Simulation summary

We ran hybrid DFT (HSE06) on Pu2MnSrN4 [Cmcm, No. 63] and found that its calculated E_g is 1.31 eV.
We ran GW (G0W0@r2SCAN) on ordered Cd0.25Zn0.75S [P-43m, No. 215] and found that its calculated E_g is 3.21 eV. Measurements on Cd0.25Zn0.75S (alloy, P63mc) find a band gap of 3.2 eV (film, optical absorption).
We ran hybrid DFT (HSE06) on Ce2ONS [P3m1, No. 156] and found that its calculated E_g is 0.96 eV.
We ran r2SCAN+rVV10 on Zn2K2Te2S [C2/m, No. 12] and found that its calculated E_g is 1.92 eV.